Computed values

HgZn3Te4 (P3m1, trigonal) by DFT (r2SCAN) => computed Eg^dir 0.890 eV
ZrPCl (P3m1, trigonal), biaxially strained by +2.4% in the (0001) plane by hybrid DFT (HSE06) => computed energy gap 2.49 eV
Cu3Au-type Pt3Zn by DFT-PBEsol => volumetric mass density 18.56 g/cm³, avg. NN distance rNN 2.740 Å, unit-cell parameter a 3.876 Å, mean bond length between the Pt site and its 12 nearest neighbours 2.740 Å; vs observed: a = 3.893 Å (L1_2, below about 800 C)
Ga5Al2P2As5 (R3m) by DFT (r2SCAN) => me* 0.09 mₑ
ZrNbTi2Si4 (Pmm2, orthorhombic), under 10 GPa pressure by DFT-PBEsol => cell volume per atom 14.4 A^3/atom
TiPtSi (F222, orthorhombic) by revPBE => near-Fermi-level density of states (DOS, window half-width ≈ 0.2 eV) 0.892 states/eV per atom
Zn2SnO4 (Pbam, orthorhombic), biaxially strained by +1% in the (001) plane by DFT (r2SCAN) (remark: doubtful) => hole effective mass (harmonic mean over directions) 2.298 mₑ
Heusler AuCuZn2 by DFT-PBEsol => cell volume per atom 13.9 A^3/atom; vs observed: volume 14.26 Å³/atom (diffraction)